MgCdSeTe (space group R3m, #160), pressurized to 4 GPa; r²SCAN; calculated band gap 1.67 eV
SrSnTeO₆ (space group P312, #149); r²SCAN; calculated band gap 3.48 eV
Ti₄AlSiN₂ (space group P6̄m2, #187); r2SCAN+rVV10; calculated band gap 0.00 eV
TeS2 (space group C2); GLLB-SC; calculated band gap 2.43 eV
Cd₅SSeTe₃ (space group R3m, #160), ε_[0001] = -1.6%, uniaxial; mTASK; calculated band gap 1.64 eV
SbF₃ (space group Ama2, #40), pressurized to 2 GPa; rVV10 (remark: doubtful: it relaxed to a cell whose proportions differ from the given one's by over 8%); calculated band gap 4.63 eV; vs observed: SbF3 (Ama2) at ambient pressure: optical gap = 4.3 eV (UV-vis-NIR absorption edge)
ordered Ge₀.₂₅Si₀.₇₅ (space group R3m, #160); M06-SX; calculated band gap 0.94 eV
Ti3Cu2Pd (space group P4/mmm), on the lattice of Ti3Ir2Pd; vdW-DF-cx; calculated band gap 0.00 eV